Calculated properties

SrH₂S₂, two-dimensional (2D) nanosheet, bilayer, parallel stacking, H over Sr by HSE06+D3 -> electron affinity 1.11 eV
ordered Sr₀.₅Ca₀.₅RhO in P-4m2, (1+1) SL by optB88-vdW -> density of states within about 0.4 eV of the Fermi level 0.736 states/eV per atom
ordered Ba₀.₅Ca₀.₅Si₂ in P6/mmm, (1+1) SL by rSCAN -> calculated band gap 0.00 eV
Ti₂RhAu₃ in P4mm by r²SCAN+rVV10 -> calculated band gap 0.00 eV
Hf₂Al₃ in Fdd2 by r²SCAN -> formation energy -0.48 eV per atom
cubic antiperovskite Ca₃GeO by MS1 -> volume 21.6 Å³ per atom [experiment: volume = 21.14 Å³/atom (diffraction)]
LaScZr2P4 in P21/m, 2 + 2 superlattice by GGA-PBEsol -> density of states within about 0.4 eV of the Fermi level 0.346 states/eV per atom
AgCu₃Au₃In in P3m1, (2+2) SL by r²SCAN -> formation energy -0.02 eV per atom
Sc2NAs in R-3m by PET-OMat-S (machine-learned potential) -> volume 15.5 Å³ per atom
HfPdRuCu in P4/mmm, 1 + 1 superlattice by LDA -> calculated band gap 0.00 eV
FeNi4 in I4/m by r²SCAN (remark: doubtful: it includes the strain energy of another functional's geometry) -> formation energy -0.06 eV per atom
LaFI₂, two-dimensional (2D) nanosheet, 2L, θ = 180°, I atop F by vdW-DF-cx -> ionization potential 6.50 eV
ordered Rb₀.₅K₀.₅O in C2/m, (2+2) SL by GGA-PBEsol -> elastic Debye temperature 259.2 K
Sc2RuCu in Fm-3m by v2-sregTM -> calculated band gap 0.00 eV
ordered BaAg₂ZnSi₀.₅Ge₀.₅ in Pmm2, (1+1) SL by r²SCAN -> mean distance from Ge to its 4 nearest neighbours 2.691 Å
Co₄Mn₂GaSi in P4/nmm, (2+2) SL by GGA-PBEsol -> net magnetic moment 1.13 μB per atom